Q: What does SCAN0 give for C$_{2}$H$_{8}$ClN$_{5}$O [P-1, triclinic] (under uniaxial strain of -4.5% in the [001] direction, other dimensions fixed)?
A: The computed electronic band gap is 6.70 eV.

Q: What does DFT-r2SCAN give for La2PdPtGa4Al8 [I4/mmm]?
A: The computed electronic band gap is 0.00 eV.

In experiments on unstrained CoPt (phase not stated), the band gap is 0 eV (metallic, no gap).
Q: What does DFT (LDA) give for fct CoPt (under biaxial strain of +3% in the (001) plane)?
A: The computed electronic band gap is 0.00 eV.

When PbSe0.5Te0.5 (alloy, Fm-3m) is measured, the band gap is 0.3 eV (300 K, optical gap).
Q: What does HSEsol give for Pb2SeTe [Imma]?
A: The computed electronic band gap is 0.48 eV.

Task: estimate the HSE06+D3 result for C$_{6}$H$_{16}$B$_{2}$Cl$_{4}$N$_{2}$ [P-1, triclinic].
Answer: computed electronic band gap 7.44 eV

Task: estimate the revTPSS result for Hf2 Sn3 Te10 [P-3m1, trigonal].
Answer: computed electronic band gap 0.00 eV

Q: What does HSE06+D3(BJ) give for C$_{20}$H$_{10}$F$_{8}$O$_{4}$ [P-1, triclinic]?
A: The computed electronic band gap is 3.26 eV.

Task: estimate the DFT-PBEsol result for Pb5 Se6 Sn1 [P-3m1, trigonal] (+1% [0001] uniaxial strain).
Answer: computed electronic band gap 0.00 eV

Task: estimate the DFT-HSE06 result for Lu1 O1 P1 Zn1 [R-3m, rhombohedral].
Answer: computed electronic band gap 1.83 eV

Q: What does HSEsol give for Pb3 S2 Se2 Sn1 [Pmm2, orthorhombic] (+1% [100] uniaxial strain)?
A: The computed electronic band gap is 0.31 eV.

Q: What does HSE06+D3 give for C$_{9}$H$_{11}$ClN$_{2}$O [P-1, triclinic] (pressurized to 0.5 GPa)?
A: The computed electronic band gap is 3.77 eV.

Q: What does DFT-PBEsol give for V1 Zr8 [I4/mmm, tetragonal]?
A: The computed electronic band gap is 0.00 eV.

Task: estimate the PBEsol+DMFT result for ScNi2Cd [Fm-3m].
Answer: computed electronic band gap 0.00 eV

Q: What does B3LYP give for Al2B3N5 [I-4m2]?
A: The computed electronic band gap is 4.50 eV.

Task: estimate the DFT-HSE06 result for C4 Nb2 Si1 Ti1 [P3m1, trigonal].
Answer: computed electronic band gap 0.00 eV

Q: What does DFT-HSE06 give for Li4 O5 Te1 [I4/m, tetragonal]?
A: The computed electronic band gap is 4.51 eV.